Crystal, Space group, Case, Functional, Volume [Å³/atom], measured
Al2B2P3Sb, P3m1, -, r2SCAN, 17.6, -
Ga3AlN2As2, Pm, -2% equibiaxial strain in (001), r2SCAN, 15.8, -
Na2AlH5, P4/mmm, +2.4% equibiaxial strain in (110), HSE06, 12.4, -
C4H20B4Cl2N2O6, P-1, +0.8% uniaxial strain along [010], rVV10, 9.4, -
TlAlPo2, I4/mcm, +1.5% equibiaxial strain in (001), r2SCAN, 34.7, -
NbSnPtS6, P3m1, -, rev-vdW-DF2, 20.3, -
Zr2GeC MAX phase, -, -, PBEsol, 16.1, -
Ba3Al2GeSi, Imm2, -, PBEsol, 30.7, -
Hf2CS MAX phase, P63/mmc, -3% equibiaxial strain in (0001), r2SCAN, 14.2, -
IrPt4Al5, P4/mmm, -, PET-OMat-S (machine-learned potential), 14.5, -
C7H9N, Fdd2, -, vdW-DF3-opt2, 8.8, "volume 9.48 Å³/atom (120 K, diffraction)"
MgSn2Se3, C2/m, C2/m order, HSE06, 25.2, -